First-principles data

Task: estimate the DFT-PBEsol result for Ag1 Au3 (C2/m).
Answer: cell volume per atom 17 Å3/atom

Task: estimate the SevenNet-l3i5 (machine-learned potential) result for Ir1 O4 Ti1 (Cmmm).
Answer: cell volume per atom 11 Å3/atom

Q: What does SevenNet-0+D3(BJ) (machine-learned potential) give for O8 Pb1 Zr3 (Cmmm)?
A: The cell volume per atom is 13 Å3/atom.

Q: What does PET-OMAD-S+D3(BJ) (machine-learned potential) give for wurtzite CuCl?
A: The cell volume per atom is 18 Å3/atom.
Measurements on CuCl (P63mc) find a volume of 21.25 Å³/atom (diffraction).

Task: estimate the rigid-ion Morse (force field) result for ordered MgSi₀.₅Ge₀.₅O₃ (R3).
Answer: cell volume per atom 9 Å3/atom

Task: estimate the PET-OMat-S (machine-learned potential) result for N3 Nb1 Ti2 (Immm).
Answer: cell volume per atom 10 Å3/atom

Q: What does WC give for zinc-blende SiGe (F-43m)?
A: The cell volume per atom is 21 Å3/atom.

Task: estimate the DFT-r2SCAN result for C16 Zr₂Fe.
Answer: cell volume per atom 19 Å3/atom
In experiments on it, the volume is 19.01 Å³/atom (diffraction).

Q: What does rVV10 give for S2 Se5 Te1 Ti3 W1 (P3m1)?
A: The cell volume per atom is 22 Å3/atom.

Q: What does DFT-PBEsol give for wurtz-stannite Li₂CdSnS₄?
A: The cell volume per atom is 22 Å3/atom.
In experiments on Li2CdSnS4 (Pmn21), the volume is 22.48 Å³/atom (296 K, diffraction).

Q: What does DFT-PBE give for Br2 Cd2 In1 S4 Sb1 (Cm)?
A: The cell volume per atom is 28 Å3/atom.

Task: estimate the DFT-PBE result for ordered AlSb₀.₅P₀.₅ (Cm).
Answer: cell volume per atom 25 Å3/atom

Q: What does rev-vdW-DF2 give for ordered BiSeI₀.₇₅Br₀.₂₅ (Pm)?
A: The cell volume per atom is 33 Å3/atom.

Task: estimate the DFT-PBEsol result for Mo1 Si4 Ti1 (F222).
Answer: cell volume per atom 14 Å3/atom

Task: estimate the PET-OMat-S (machine-learned potential) result for Al6 Nb4 Si3 Zn3 (Pmm2).
Answer: cell volume per atom 15 Å3/atom

Q: What does LAK give for Sr-åkermanite (Sr₂MgSi₂O₇)?
A: The cell volume per atom is 14 Å3/atom.
In the lab, it shows a volume of 13.81 Å³/atom (293 K, diffraction).